Computed values

PET-OMat-S (machine-learned potential) gives Ga2Al2Sb3P [P3m1, trigonal] (+3% biaxial strain in the (0001) plane) an energy relative to the unstrained cell of 17.38 meV/atom and a mean in-plane stress, positive in tension of 3.153 GPa. rSCAN predicts that HfWTi2O8 [Cmmm] (-3% uniaxial strain along [100]) (remark: doubtful: the run may have ended in a false, metastable or unconverged electronic or spin state) has a net magnetic moment of 0.1 μB/atom. r2SCAN predicts that gallium antimonide (GaSb) [Pa-3, cubic] (remark: doubtful: it includes the strain energy of another functional's geometry) has an energy relative to the P4/mmm structure of -378.3 meV/atom. PBEsol gives WMoAl10 [P312] (-1% uniaxial strain along [11-20]) a volume of 15 Å³/atom. PBE+D3(BJ) gives HfPtS4 [P2/m, monoclinic] (+0.8% biaxial strain in the (100) plane) a theoretical smallest direct gap of 0.934 eV. PBE predicts that Zr2O3Se [Pmm2] (remark: doubtful) has a hole mass (harmonic mean over directions) of 1.167 m_e. WC gives cubic strontium titanate [Pm-3m, cubic] (+1% biaxial strain in the (111) plane) a theoretical smallest direct gap of 2.038 eV. Experiment gives unstrained SrTiO3 (cubic perovskite, Pm-3m) a smallest direct gap of 3.75 eV (Γ-Γ). PBE predicts that CSi4 [Imma, orthorhombic] has a theoretical band gap of 0.0 eV. When Si0.8C0.2 (alloy, amorphous) is measured, the band gap is 2.0 eV (film, plasma-deposited from SiH4 and C2H4). Stillinger-Weber (force field) gives ordered CdSe0.5Te0.5 [P-4m2, tetragonal] (remark: without LO-TO splitting) a highest zone-center phonon frequency of 242 cm-1. r²SCAN+D3(BJ) gives Cs4TiGeCl12 [R-3m, rhombohedral] (remark: doubtful) a mean electron effective mass of 3.61 m_e. EAM (force field) predicts that Fe2CoPd3Ni2 [Pmmm] has a shear modulus (Hill average) of 50.09 GPa and a Young's modulus (Hill average) of 136.1 GPa. PBE predicts that MgCdZn2O4 [Amm2, orthorhombic] (+1.5% uniaxial strain along [010]) has a theoretical smallest direct gap of 0.719 eV. PBE+D3(BJ) predicts that SnCuO2 [P4mm] has an elastic constant C33 of 14.76 GPa, an elastic constant C44 of 3.98 GPa and a Poisson's ratio (Hill average) of 0.318. PBEsol gives PtPdGe2 [P2_1/m, monoclinic] (-1.5% uniaxial strain along [010]) a density of states within about 0.2 eV of the Fermi level of 0.258 states/eV per atom, an energy relative to the unstrained cell of 1.066 meV/atom and a uniaxial stress, positive in tension of -1.378 GPa. r2SCAN predicts that half-Heusler ScPdSb has a Poisson's ratio (Hill average) of 0.299, a longitudinal speed of sound in a polycrystal of 4.972 km/s, a transverse speed of sound in a polycrystal of 2.664 km/s and an elastic Debye temperature of 319.5 K. PBEsol predicts that Ga3B3N5As [Cm, monoclinic] (+2.4% uniaxial strain along [100]) has a lattice constant a of 13.38 Å, a lattice constant b of 2.973 Å, a lattice constant c of 7.003 Å, a density of 4.761 g/cm³, a mean distance to the nearest neighbour of 1.645 Å and a shortest distance from N to its first shell of neighbours of 1.382 Å. r²SCAN+rVV10 predicts that GeBi3SbTe7 [P3m1, trigonal] has a theoretical band gap of 0.5 eV. PBE predicts that Ti2MnOs [Fm-3m, cubic] (at 4.5 GPa) has a density of states within about 0.2 eV of the Fermi level of 0.647 states/eV per atom, a mean Fermi velocity of 4.385 10⁵ m/s, a spin polarisation near the Fermi level of -27.20 % and a largest spin moment on one atom of 0.662 μB. r²SCAN+rVV10 gives CdIn2GeO6 [P-6m2, hexagonal] (remark: doubtful: it includes the strain energy of another functional's geometry) a formation energy of -1.6 eV/atom. HSE06@PBE gives germanium nitride (Ge3N4) [I-43d, cubic] a theoretical band gap of 3.3 eV. PBEsol predicts that YLuSi2O7 [C2, monoclinic] (+2.25% uniaxial strain along [010], other dimensions held) has an energy relative to the unstrained cell of 3.643 meV/atom and a uniaxial stress, positive in tension of 4.505 GPa. HSE06@PBE gives Mg2CdHgTe4 [Cm, monoclinic] (+0.75% biaxial strain in the (001) plane) a theoretical band gap of 1.7 eV. PBEsol predicts that B2 HfRu (remark: without LO-TO splitting) has a highest zone-center phonon frequency of 172 cm-1. GLLB-SC gives ferroelectric LiNbO3 [R3c] (+1.5% biaxial strain in the (11-20) plane) (remark: doubtful) a hole mass (harmonic mean over directions) of 2.477 m_e. PBEsol gives calcium hafnium sulfide (CaHfS3) [P3m1, trigonal] a formation energy of -1.6 eV/atom. PBEsol predicts that SnGe2S3 [P4/mmm, tetragonal] has a formation energy of -0.3 eV/atom. PBEsol predicts that ordered CoGe0.125Si0.875 [Cm, monoclinic] has a net magnetic moment of 0.1 μB/atom. r2SCAN predicts that LaFe5 [P6/mmm, hexagonal] has a theoretical band gap of 0.0 eV. optB88-vdW gives Pb4SSe2Te [Pm, monoclinic] a volume of 32 Å³/atom. SevenNet-0 (machine-learned potential) gives LaYTi2O6 [P4/mmm, tetragonal] a volume of 12 Å³/atom. PBEsol gives yttrium niobate (YNbO4) [P2_1, monoclinic] a volume of 12 Å³/atom. In the lab, YNbO4 (C2/c) shows a volume of 12.22 Å³/atom (diffraction). EAM (force field) predicts that B2 MgAg [Pm-3m, cubic] (-1.5% uniaxial strain along [110]) has a volume of 20 Å³/atom. As measured, unstrained MgAg (Pm-3m) has a volume of 17.64 Å³/atom (diffraction).